First-principles data

- lithium barium arsenide Li₂BaAs₂ (space group I4/mmm): DD-r2SCANH with spin-orbit coupling calculated electronic band gap 0.79 eV
- P₄RuSi₄ (space group Cc): HSE06 calculated electronic band gap 1.73 eV [experiment: P4RuSi4 (P1): optical gap 1.9 eV (at an unstated temperature, by diffuse reflectance)]